Calculated properties

| Crystal | Space group | Method | Remark | Result | experiment |
|---|---|---|---|---|---|
| Sn₂Rh | I4/mcm, #140 | vdW-DF2 | - | lattice constant a 6.741 Å; lattice constant c 6.028 Å | a = 6.411, c = 5.654 Å (CuAl2 type) |
| VErO₄ | I4₁/amd, #141 | r2SCAN meta-GGA | - | lattice constant a 7.060 Å; lattice constant c 6.233 Å | a = 7.1, c = 6.28 Å (powder XRD) |
| Ag₅IO₆ | R3̄c, #167 | r²SCANh | - | lattice constant a 5.901 Å; lattice constant c 32.416 Å | a = 5.937, c = 32.147 Å (diffraction) |
| NbF₅ | C2/m, #12 | HSE06 hybrid DFT | it relaxed far from the starting structure | lattice constant a 10.420 Å; lattice constant b 15.138 Å; lattice constant c 5.845 Å; cell angle β 91.92 degrees | a = 9.627, b = 14.456, c = 5.128 Å (293 K, powder XRD, on the paper's own axes) |
| ScNi | Pm-3m | vdW-DF3-opt2 | - | lattice constant a 3.138 Å | a = 3.171 Å (diffraction) |
| Heusler Ru2HfSn | Fm-3m | PBE0 | - | lattice constant a 6.386 Å | - |
| YCl₃ | C2/m, #12 | revTPSS | - | lattice constant a 6.975 Å; lattice constant b 12.080 Å; lattice constant c 7.776 Å; cell angle β 107.34 degrees | a = 6.92, b = 11.94, c = 6.44 Å (diffraction, on the paper's own axes) |
| Magnéli phase V5O9 | P-1 | HSE06+D3 | - | lattice constant a 5.456 Å; lattice constant b 6.877 Å; lattice constant c 8.345 Å; cell angle α 70.76 degrees; cell angle β 74.68 degrees; cell angle γ 72.18 degrees | a = 5.467, b = 7.007 Å (X-ray diffraction, on the paper's own axes) |
| Zn3In2S6 | P3m1 | rVV10 | - | lattice constant a 3.920 Å; lattice constant c 18.491 Å | a = 3.87, c = 18.9 Å (X-ray diffraction) |
| rock-salt HfN | - | r²SCAN+D3 | - | lattice constant a 4.512 Å | a = 4.54 Å (rock-salt) |
| spinel Fe₂ZnO₄ | Fd3̄m, #227 | GGA-PBE | - | lattice constant a 8.495 Å | a = 8.416 Å (spinel) |
| Pt₃Li₂B | P4₃32, #212 | r2SCAN meta-GGA | - | lattice constant a 6.789 Å | a = 6.755 Å |
| C15 GdFe2 | Fd-3m | RPBE | - | lattice constant a 7.426 Å | a = 7.43 Å (MgCu2 type, powder, X-ray diffraction) |
| EuK₂SiSe₅ | P2₁/c, #14 | rev-vdW-DF2 | - | lattice constant a 11.662 Å; lattice constant b 9.794 Å; lattice constant c 8.800 Å; cell angle β 90.56 degrees | - |
| Fe₃P | I4̄, #82 | HSEsol | - | lattice constant a 9.115 Å; lattice constant c 4.460 Å | a = 9.107, c = 4.46 Å (tetragonal) |
| SnTl₂S₃ | C2/m, #12 | optB88-vdW | - | lattice constant a 23.150 Å; lattice constant b 3.910 Å; lattice constant c 7.444 Å; cell angle β 93.47 degrees | - |